Simulation summary

| Formula | Space group | Method | Result | experimental value |
|---|---|---|---|---|
| TlI-type SnS | - | HSE06+D3 | calculated minimum direct band gap 0.96 eV; ρ_calc 5.54 g cm⁻³; energy relative to competing phases 17 meV per atom | SnS (alpha-SnS, orthorhombic Pnma): smallest direct gap = 1.39 eV (single crystal, 27 K, spectroscopic ellipsometry); SnS (orthorhombic, Pnma): density = 5.22 g/cm³ (298 K) |
| Ge(SeO₃)₂ | P2₁/c, monoclinic | r2SCAN | calculated minimum direct band gap 4.80 eV | band gap = 5.27 eV (powder, optical diffuse reflectance) |
| TlLaF₄ | P4/mmm, tetragonal | HSE06 | calculated minimum direct band gap 5.41 eV | - |
| Li₂ZrTeO₆ | R3, rhombohedral | HSE06 | calculated minimum direct band gap 5.21 eV | - |
| Ra₂AcTaO₆ | R3, rhombohedral | HSE06 | calculated minimum direct band gap 5.23 eV; ρ_calc 8.61 g cm⁻³; energy relative to competing phases 74 meV per atom | - |
| NbSCl | P6₃mc, hexagonal | r2SCAN+rVV10 | calculated minimum direct band gap 1.13 eV | - |
| K₂Pt₃O₄ | R-3m, rhombohedral | HSE06 | calculated minimum direct band gap 3.05 eV | - |
| NbSeCl | P63mc | HSE06 | calculated minimum direct band gap 1.95 eV | - |
| SrMg₂N₂ | P-3m1, trigonal | HSE06 | calculated minimum direct band gap 2.96 eV | - |
| Bi₂S₃ | P6₃mc, hexagonal | HSE06 | calculated minimum direct band gap 1.36 eV | Bi2S3 (Pnma): smallest direct gap = 1.7 eV (electrodeposited film) |
| CsAu | Pm-3m, cubic | HSE06 | calculated minimum direct band gap 1.63 eV | - |
| RbAs | P2₁/c, monoclinic | HSE06 | calculated minimum direct band gap 1.37 eV | - |